crystal & symmetry & system & method & remark & result & measured \\
\hline
ordered Hf₀.₂₅Zr₀.₇₅Si & No. 6 & - & DFT (LDA) & - & volume 16.8 Å³ per atom & - \\
Ti-W-Al compound TiWAl₂ & No. 123 & - & BLYP & doubtful & density of states within about 0.2 eV of the Fermi level 0.755 states/eV per atom; mean Fermi velocity 3.004 10⁵ m/s & - \\
ordered In₀.₅Ga₀.₅As & No. 1 & - & PBEsol+D3(BJ) & doubtful: it includes the strain energy of another functional's geometry & formation energy -0.16 eV per atom & - \\
tungsten aluminum carbide (W₃AlC₂) & No. 194 & - & PET-OMAD-S (machine-learned potential) & - & volume 12.2 Å³ per atom & - \\
lithium gallium vanadium oxide (LiGaVO₄) & No. 15 & - & PBE+U & - & lattice constant a 8.240 Å; lattice constant b 8.602 Å; lattice constant c 5.874 Å; β of the conventional cell 134.4 ° & - \\
SnSeTe & - & freestanding sheet & DFT-PBEsol & doubtful & work function 4.94 eV & - \\
W3HfS8 & P-6m2 & - & vdW-DF-cx & - & density of states within about 0.4 eV of the Fermi level 0.099 states/eV per atom & - \\
hexagonal FeGe & No. 191 & FM spin arrangement & DFT-PBEsol & - & density of states within about 0.4 eV of the Fermi level 0.843 states/eV per atom; spin polarisation near the Fermi level -48.60 %; largest spin moment on one atom 1.420 μB & FeGe (B35-type hexagonal kagome (CoSn type), P6/mmm): ordered moment = 1.5 μB (single crystal, for Fe, neutron scattering) \\
Ag-Sn compound Ag₃Sn & No. 221 & - & DFT (LDA) & - & density 10.45 g/cm³; mean distance to the nearest neighbour 2.918 Å; lattice constant a 4.126 Å; mean distance from the Sn site to its 12 nearest neighbours 2.918 Å & Ag3Sn (Cu3Ti type (oP8), Pmmn): density = 9.93 g/cm³ \\
niobium tungsten rhenium sulfide (NbWReS₆) & - & freestanding sheet, both in-plane lattice constants changed by +1.2% & DFT-r2SCAN & - & mean electron effective mass 1.12 electron masses & - \\
LiCuF2 & P4/mmm & - & SevenNet-0 (machine-learned potential) & doubtful: it relaxed to a cell whose proportions differ from the given one's by over 8% & bulk modulus 73 GPa & - \\
Ca₃AsSb & No. 221 & -1.2% uniaxial strain parallel to [110] & PBE+D3(BJ) & - & energy relative to the unstrained cell 0.756 meV/atom; uniaxial stress, positive in tension -0.631 GPa & - \\
Zr4NbN5 & R-3m & - & SevenNet-l3i5 (machine-learned potential) & - & shear modulus (Hill average) 114.2 GPa; Young's modulus (Hill average) 297.9 GPa; elastic constant C11 402.9 GPa; elastic constant C12 173.1 GPa; elastic constant C13 191.6 GPa; elastic constant C33 360.2 GPa & - \\
ordered Cd₀.₅Zn₀.₅Se & No. 156 & +0.5% uniaxial strain parallel to [0001] & PET-MAD-S 1.6 (machine-learned potential) & - & volume 25.8 Å³ per atom & - \\
ordered Sn₀.₅GeSi₁.₅N₄ & No. 12 & +1.2% uniaxial strain parallel to [100] & DFT-PBEsol & without LO-TO splitting & highest zone-center phonon frequency 848 cm⁻¹ & - \\
copper tin oxide (CuSnO₂) & No. 6 & - & rev-vdW-DF2 & - & density of states within about 0.2 eV of the Fermi level 0.301 states/eV per atom; mean Fermi velocity 3.505 10⁵ m/s & - \\